{"formula": "orthorhombic ThMoB4", "sg": "Cmmm", "measured": "volume = 11.35 Å³/atom (diffraction)", "xc": "r²SCAN", "cell volume per atom [Å^3/atom]": 11.4}
{"formula": "orthorhombic La2NiSb", "sg": "Pnma", "case": "(001) slab", "xc": "r²SCAN", "work function φ [eV]": 2.79}
{"formula": "Ge(SO4)2", "sg": "P-3", "xc": "r2SCAN+D4", "formation energy per atom [eV/atom]": -1.43}
{"formula": "NaLa8H8S6", "sg": "R-3m", "case": "(0001) surface, another cut", "xc": "r²SCAN", "surface formation energy [J m⁻²]": 0.84}
{"formula": "Li3Ba4RhP2", "sg": "R3m", "xc": "r²SCAN", "D_calc [g/cc]": 4.08, "formation energy ΔE_cp relative to the most competing phases [meV/atom]": 47, "cohesive energy E_c [eV/atom]": 3.20, "density of states at the Fermi level [per eV per atom]": 0.20}
{"formula": "KTh4Ni4", "sg": "Pmmn", "case": "no spin", "xc": "r2SCAN+rVV10", "computed energy gap [eV]": 0.00}
{"formula": "La3C2O2", "sg": "I4/mmm", "xc": "r2SCAN+rVV10", "formation energy per atom [eV/atom]": -1.93}
{"formula": "20 µm of 2H-BP, doped to 2e15 cm⁻³", "xc": "PBE bands corrected to HSE06 with PBE electron-phonon scattering, in energy-diffusion and device equations", "electrical breakdown voltage [V]": 933}
{"formula": "GdY2Cd3", "sg": "P4/mmm", "xc": "r²SCAN", "D_calc [g/cc]": 7.08, "formation energy ΔE_cp relative to the most competing phases [meV/atom]": 2, "cohesive energy E_c [eV/atom]": 2.96, "density of states at the Fermi level [per eV per atom]": 0.81}
{"formula": "20% CuBr-alloyed CuI:Li (N_Li = 10^16.5 cm⁻³, T_growth = 350 °C, anion share = 0.81)", "xc": "HSE (33% exact exchange) with PBEsol spin-orbit shift", "acceptor energy level [eV]": 0.167}
{"formula": "BaBeS2", "sg": "C2/c", "case": "(010) surface", "xc": "r2SCAN+rVV10", "surface formation energy [J m⁻²]": 0.44}
{"formula": "rhombohedral ZnInAlSe4", "sg": "R3m", "xc": "r2SCAN+rVV10", "net spin moment [μB/atom]": 0.00}
{"formula": "La2O2Te", "sg": "I4/mmm", "xc": "an optimally tuned hybrid with spin-orbit coupling", "computed energy gap [eV]": 3.02}
{"formula": "orthorhombic Tm2Ni4ZnIn", "sg": "Pmm2", "case": "(001) slab", "xc": "learned potential, on a structure that it relaxed and DFT didn't", "ΔE_H* (MLFF energy and relaxation, not DFT-relaxed) [eV]": -0.45, "ΔE_N* (MLFF energy and relaxation, not DFT-relaxed) [eV]": -0.59, "ΔΔE_ads(H − N) with both relaxation and energies from a machine-learning interatomic potential and no DFT relaxation [eV]": 0.14}
{"formula": "Zr3In", "sg": "Pm-3m", "case": "(111) surface", "xc": "GGA-PBE", "surface formation energy [J m⁻²]": 1.55}
{"formula": "tetragonal Na3BiS4", "sg": "P-421c", "xc": "HSE", "computed minimum direct energy gap [eV]": 1.77}
{"formula": "tetragonal LaPtAgPbSn", "sg": "P4/nmm", "xc": "GGA-PBEsol", "D_calc [g/cc]": 10.75, "density of states at the Fermi level [per eV per atom]": 0.36}
{"formula": "orthorhombic GdPt", "sg": "Pnma", "measured": "formation enthalpy = -218.6 kJ/mol, or -1.133 eV/atom (powder, direct synthesis calorimetry)", "xc": "r²SCAN", "formation energy per atom [eV/atom]": -1.28}
{"formula": "tetragonal CuSiBS4", "sg": "I-4", "xc": "HSE", "computed energy gap [eV]": 2.30}
{"formula": "monoclinic La3Mg2Sb3O14", "sg": "Cm", "xc": "r²SCAN", "net spin moment [μB/atom]": 0.00}
{"formula": "monoclinic BiZnO2Cl", "sg": "P21/m", "xc": "r2SCAN+D4", "cell volume per atom [Å^3/atom]": 17.3}
{"formula": "InAs under +1.3% strain", "xc": "GGA-PBEsol", "energy relative to the constituent binaries [meV/atom]": 0.0}
{"formula": "CaPtBe", "sg": "I41md", "xc": "r2SCAN+rVV10", "net spin moment [μB/atom]": 0.00}
{"formula": "OV⁰ in 3C-SiC at (+0.3, +0.3, 0)% strain", "xc": "ΔSCF r2SCAN with Berry-phase dipoles", "Stark dipole Δμ_z [D]": -0.659}
{"formula": "monoclinic Nb2Mo2O11", "sg": "C2/m", "case": "(001) slab", "xc": "band alignment in G0W0 (on r2SCAN's bands)", "ionisation energy of the most stable surface (G₀W₀) [eV]": 9.58, "E_vac − E_CBM (G_0W_0) [eV]": 5.88}
{"formula": "tetragonal Ta5Si3", "case": "(321) slab", "xc": "r²SCAN", "surface formation energy [J m⁻²]": 2.66}
{"formula": "contact with 2 atomic layers of MgS sandwiched between Pd and InP(110)", "xc": "PBEsol line-up and work functions (HSE06 valence edge cancels)", "pinning factor S": 0.44}
{"formula": "hexagonal Li3(SO4)I", "sg": "P63mc", "xc": "r²SCAN", "cell volume per atom [Å^3/atom]": 14.4}
{"formula": "tetragonal Na2MoO4", "sg": "I-42d", "xc": "r²SCAN", "net spin moment [μB/atom]": 0.00}
{"formula": "orthorhombic ThRu2B2", "sg": "Fddd", "xc": "r²SCAN", "formation energy per atom [eV/atom]": -0.64}
{"formula": "monoclinic Cd2PCl2", "sg": "P21/c", "xc": "r2SCAN (on a learned potential's structures, which DFT didn't relax again where its forces were small, with any size correction from that potential's own relaxations)", "chlorine vacancy migration energy for three-dimensional diffusion [eV]": 0.33}
{"formula": "orthorhombic BaMgHg2S4", "sg": "I222", "xc": "r2SCAN+rVV10", "net spin moment [μB/atom]": 0.00}